Q: What does r2SCAN+rVV10 give for rhombohedral Na2SiTeO6 in R3, rhombohedral?
A: The density is 4.40 g/cm³ and the cohesive energy is 4.70 eV/atom.

Task: estimate the the RPA on parting layers (on PBEsol's orbitals, with r2SCAN+rVV10's spacing and relaxation) result for NaAlSnP2 in R3m.
Answer: exfoliation energy by the RPA 77.2 meV/Å²

Q: What does DFT (r2SCAN) give for rhombohedral LaBN2 in R-3c, rhombohedral?
A: The calculated band gap is 2.43 eV.

Task: estimate the DFT (r2SCAN) result for hexagonal CsMgBi in P63/mmc, hexagonal.
Answer: shear modulus 13 GPa and Young's modulus 31 GPa

Q: What does r2SCAN+D4 give for the (0001) trigonal Zn2NCl surface in P-3m1, trigonal?
A: The ionization energy is 4.28 eV.

Q: What does r2SCAN+rVV10 give for orthorhombic ThCu2As2 in Pnma, orthorhombic?
A: The formation energy is -0.78 eV/atom.

Q: What does DFT (r2SCAN) give for SrY4Si3O13 in P1?
A: The net magnetic moment is 0.00 μB/atom.

Q: What does DFT (r2SCAN) give for trigonal LaZr2N3 in P-3m1, trigonal?
A: The calculated band gap is 0.00 eV.

Task: estimate the DFT (r2SCAN) result for rhombohedral PtSnF6 in R-3, rhombohedral.
Answer: volume 14.3 Å³/atom

Task: estimate the DFT (r2SCAN) result for rhombohedral ZnGe8N10 in R-3, rhombohedral.
Answer: shear modulus 32 GPa and Young's modulus 75 GPa

Task: estimate the r2SCAN+rVV10 result for the neutral In vacancy in orthorhombic Na3In2P3 in Cmc21, orthorhombic.
Answer: change of the net moment by a vacancy 1 μB

Q: What does r2SCAN+rVV10 give for SrCuSbSeS2 in Pmn21?
A: The calculated band gap is 1.01 eV.

Q: What does DFT (r2SCAN) give for the (170) surface of SmCoGe2 in Cmcm?
A: The work function is 4.13 eV.

Task: estimate the r2SCAN+rVV10 result for orthorhombic TaS2 in Ama2, orthorhombic (remark: without spin-orbit coupling).
Answer: calculated band gap 0.05 eV

Q: What does DD-r2SCANH with spin-orbit coupling give for InNbMoO7 in P21/m?
A: The calculated band gap is 3.26 eV.

Task: estimate the r2SCANh result for triclinic NaIn7V7O28(ClO4) in P1, triclinic.
Answer: density 4.41 g/cm³

Task: estimate the DFT (r2SCAN) result for Ti18Al5Sn7N9 in P1.
Answer: net magnetic moment 0.00 μB/atom

Task: estimate the r2SCAN+D4 result for rhombohedral Bi3SbTe6 in R-3m, rhombohedral.
Answer: formation energy -0.24 eV/atom

Task: estimate the DFT (r2SCAN) result for tetragonal CrNbO4 in P-421m, tetragonal.
Answer: shear modulus 108 GPa and Young's modulus 280 GPa
Measurements on CrNbO4 (alloy, P42/mnm) find a shear modulus of 100 GPa and a Young's modulus of 253 GPa.

Q: What does r2SCAN+rVV10 give for tetragonal Cs4PtSn9 in I4mm, tetragonal?
A: The density is 4.90 g/cm³, the energy above competing phases is 40 meV/atom and the cohesive energy is 3.22 eV/atom.

Q: What does r2SCAN+rVV10 give for rhombohedral Ba6WO6F6 in R-3, rhombohedral?
A: The bulk modulus is 78 GPa.

Q: What does hybrid DFT (HSE06) give for rhombohedral SrCdO2 in R-3m, rhombohedral?
A: The calculated least direct gap is 3.85 eV, the calculated band gap with spin-orbit coupling is 3.28 eV, the density is 4.76 g/cm³ and the energy above competing phases is 127 meV/atom.

Q: What does DFT (r2SCAN) give for orthorhombic W2AlB2 in Pmmn, orthorhombic?
A: The density is 12.51 g/cm³, the energy above competing phases is 9 meV/atom, the cohesive energy is 6.72 eV/atom and the states at Fermi level is 0.23 per eV per atom.

Q: What does optB86b-vdW give for Bi in Fmmm?
A: The volume is 32.6 Å³/atom.
As measured, Bi (R-3m) has a volume of 35.38 Å³/atom (diffraction).